First-principles data

| Crystal | Symmetry | Functional | Remark | Mean atomic volume [Å³ per atom] | measured |
|---|---|---|---|---|---|
| tetragonal perovskite KNbO3 | - | DFT (PBEsol) | - | 12.8 | volume = 12.98 Å³/atom (diffraction) |
| tetragonal Ti2PtSi2 | P4/mbm | r2SCAN+SOC | - | 14.7 | - |
| TiNiSi-type TiPtGe | - | MACE-MPA-0 (machine-learned potential) | - | 15.8 | - |
| cubic Ce4S5O3 | P-43m | SevenNet-0 (machine-learned potential) | - | 19.7 | - |
| tetragonal RbNaSe | P4/nmm | DFT (PBEsol) | - | 30.4 | - |
| LaAuZn2Si | Imm2 | r2SCAN meta-GGA | - | 19.3 | - |
| monoclinic Hf3TaPt4Si4 | Pm | r2SCAN+SOC | - | 15.7 | - |
| SrIn2O4 | Fd-3m | SOGGA11 | - | 15.9 | SrIn2O4 (Pnma): volume = 13.10 Å³/atom (diffraction) |
| MnAl6 | Cmcm | DFT (PBEsol) | - | 15.1 | - |
| monoclinic ScCr3W2 | Cm | r2SCAN+rVV10 | - | 14.2 | - |
| Zr3TiCo4Ge4 | Cm | r2SCAN meta-GGA | - | 15.2 | - |
| tetragonal LaTaO4 | I4_1/a | DFT (PBEsol) | - | 13.8 | LaTaO4 (Cmc21): volume = 13.70 Å³/atom (diffraction) |
| orthorhombic MnNiGe | Cmcm | r2SCAN meta-GGA | doubtful | 13.1 | - |
| hexagonal Sc6CuTe2 | P-62m | r2SCAN meta-GGA | - | 21.9 | - |
| monoclinic Ti3Si5Ge | C2 | DFT (PBEsol) | - | 14.1 | - |
| monoclinic Mo2As3 | C2/m | DFT (PBEsol) | - | 16.9 | - |
| hexagonal LiBa2CuP2 | P-6m2 | SevenNet-l3i5 (machine-learned potential) | - | 24.5 | - |
| tetragonal Ni3PdSi4 | I4mm | r2SCAN meta-GGA | - | 12.1 | - |
| trigonal BeS | P-3m1 | HSE06+D3 | - | 15.7 | - |
| cubic Sr3PbO4 | Pm-3m | r2SCAN meta-GGA | - | 17.3 | - |
| CsUO3Cl | P21/m | DFT (PBEsol) | - | 22.4 | volume = 22.59 Å³/atom (296 K, diffraction) |
| tetragonal LaCu2Zn4 | I4/mmm | r2SCAN meta-GGA | - | 16.1 | - |
| triclinic InGa3Al2AsSb5 | P1 | DFT (PBEsol) | - | 28.6 | - |
| tetragonal MgCd2Hg2S5 | I-4m2 | DFT (PBEsol) | - | 24.5 | - |
| monoclinic Li3LaAg4 | C2/m | PET-MAD-S 1.6 (machine-learned potential) | - | 19.4 | - |
| hexagonal AgF | P6_3/mmc | DFT (PBEsol) | - | 13.6 | AgF (Fm-3m): volume = 14.89 Å³/atom (diffraction) |
| tetragonal La2Ni2O5 | P4_2/m | r2SCAN+rVV10 | - | 13.0 | - |
| orthorhombic Mg2AgGaS4 | Fmm2 | DFT (PBEsol) | - | 21.7 | - |
| tetragonal Nb6WRh | I4/mmm | DFT (PBEsol) | - | 16.8 | - |
| rhombohedral Na2TcI6 | R-3 | r2SCAN+rVV10 | - | 34.0 | - |
| tetragonal BaAu2InSn | P4/nmm | r2SCAN meta-GGA | - | 26.6 | - |
| Mg2OS | I-42d | r2SCAN meta-GGA | - | 16.3 | - |